Cs2C2O4 (P21/c): calculated and measured properties

Volume
- calculated, r²SCAN: 19.35 Å³/atom
- calculated, r²SCAN+rVV10: 18.65 Å³/atom
- measured: 19.46 Å³/atom (diffraction)